## In₂Al₂AsSb₃ (space group Pmm2)
PET-OMat-S (machine-learned potential) results
bulk modulus B0: 45 GPa

## Ti₄S₅Te₃ (space group P3m1), +1.2% uniaxial strain parallel to [11-20]
rVV10 results
lowest optical phonon frequency at Γ (imaginary shown as negative): 14.11 1/cm

## Mg₂HgI₆ (space group C2/m)
HSE06 hybrid DFT results
remark: doubtful
reciprocal of the direction-averaged inverse hole effective mass: 1.728 m₀

## Sc₂TeS₂ (space group Cc)
evGW@r²SCAN results
computed band gap: 1.78 eV

## CsMgAuSe₂ (space group Cmme)
r2SCAN meta-GGA results
volume: 30.2 Å³ per atom

## Mg₃ZnSn₂O₈ (space group R-3m)
DD-r²SCANH+SOC results
computed minimum vertical band gap: 4.369 eV

## AgAlS2 (space group R-3m)
DFT (PBEsol) results
E_f: -0.75 eV atom⁻¹

## B₃P₂Sb (space group Imm2), 4 GPa
HSE06 hybrid DFT results
computed minimum vertical band gap: 1.407 eV

## MnCo (space group Pmma), 8 GPa
HSE06 hybrid DFT results
remark: without LO-TO splitting
maximum zone-center phonon frequency (no LO-TO splitting): 344 1/cm

## ScInCdSe₃ (space group Cmcm)
AM05 results
reciprocal of the direction-averaged inverse hole effective mass: 0.424 m₀

## Cd₂Sn₂As₃Sb (space group C2)
PET-OMAD-S (machine-learned potential) results
polycrystalline shear modulus in the Voigt-Reuss-Hill approximation: 22.94 GPa
polycrystalline Young's modulus (Hill): 59.76 GPa
Poisson's ratio (Hill): 0.303
polycrystalline P-wave velocity: 3.771 km s⁻¹
vt (polycrystal): 2.006 km s⁻¹
Debye temperature from elastic wave velocities: 216.1 K

## KCdP (space group P6₃/mmc)
GAM results
Debye temperature from elastic wave velocities: 246.9 K

## 1T-VS₂ (space group P-3m1), +1.12% shear deformation between [11-20] and [0001]
r²SCAN+D3(BJ) results
density of states within about 0.2 eV of the Fermi energy: 0.329 states/eV per atom
average electron speed at the Fermi level: 1.523 10⁵ m/s
near-EF spin polarization: 67.99 %
largest single-site spin moment (m_max): 1.089 μB
strain energy per atom: 0.132 meV atom⁻¹
shearing stress (τ): 0.220 GPa

## MoAlGe (space group P3212)
HSE06 hybrid DFT results
density of states within about 0.2 eV of the Fermi energy: 0.472 states/eV per atom

## YLi₅F₈ (space group I-4m2), lattice parameters set to LaLi₅F₈ values
DFT (PBEsol) results
remark: without LO-TO splitting
maximum zone-center phonon frequency (no LO-TO splitting): 493 1/cm

## ScCo₂B₂ (space group Fddd)
HSE06 hybrid DFT results
computed band gap: 0.00 eV

## AuAl (space group P4/nmm)
optB88-vdW results
volume: 17.4 Å³ per atom

## karrooite (MgTi2O5) (space group Cmcm)
r2SCAN meta-GGA results
volume: 11.3 Å³ per atom
lab value: volume = 11.37 Å³/atom (diffraction)

## Ta₅Pt (space group Cmmm)
RPA@r²SCAN results
remark: doubtful: it includes the strain energy of another functional's geometry
E_f: -0.23 eV atom⁻¹

## TaNiGa (space group I4mm)
DFT-LDA results
computed band gap: 0.00 eV

## YCu₃Si₂ (space group Cmmm)
r2SCAN meta-GGA results
EPC constant λ: 0.315
electron mean free path (EMFP) at 300 K: 11.86 nm

## Cs2NaGaI4 (space group P2/m)
PET-OMat-S (machine-learned potential) results
bulk modulus B0: 11 GPa

## MnGa4 (space group Im-3m)
rSCAN results
density of states within about 0.4 eV of the Fermi energy: 0.244 states/eV per atom
largest single-site spin moment (m_max): 1.860 μB
lab value: ordered moment = 0.8 μB (cubic PtHg4 type, for Mn, 1.5 K, neutron powder diffraction)

## Pb₂Sn₃HgSe₆ (space group Cm), lattice parameters set to Pb₂Sn₃HgS₆ values
DFT (PBEsol) results
remark: without LO-TO splitting
maximum zone-center phonon frequency (no LO-TO splitting): 178 1/cm